Simulation summary

| Compound | Symmetry | Method | Result | measured |
|---|---|---|---|---|
| Zn$_3$Ta | P$\bar{6}$m2 | MACE-MPA-0 (machine-learned potential) | volume 15.8 Å³ per atom | - |
| ordered BaSb$_{0.5}$As$_{1.5}$Bi | P1 | GGA-PBEsol | volume 31.3 Å³ per atom | - |
| Sc$_7$ZrSb$_4$ | I$\bar{4}$2m | r²SCAN | density of states within about 0.4 eV of the Fermi level 0.781 states/eV per atom | - |
| Na2ClI | I-42d | r²SCAN | highest zone-centre vibration of the computed cell 206.0 cm⁻¹ | - |
| ZnLiKO$_2$ | P3m1 | PBEsol+D3 | theoretical band gap 1.90 eV | - |
| KTO | R$\bar{3}$ | GGA-PBEsol | theoretical band gap 4.60 eV | KTaO3 (perovskite): band gap = 3.5 eV (indirect) |
| fluorite-type purple plague | - | vdW-DF | volume 19.6 Å³ per atom | volume = 18.00 Å³/atom (diffraction) |
| InKCs$_2$I$_4$ | P2/m | r2SCAN+rVV10 | volume 48.8 Å³ per atom | - |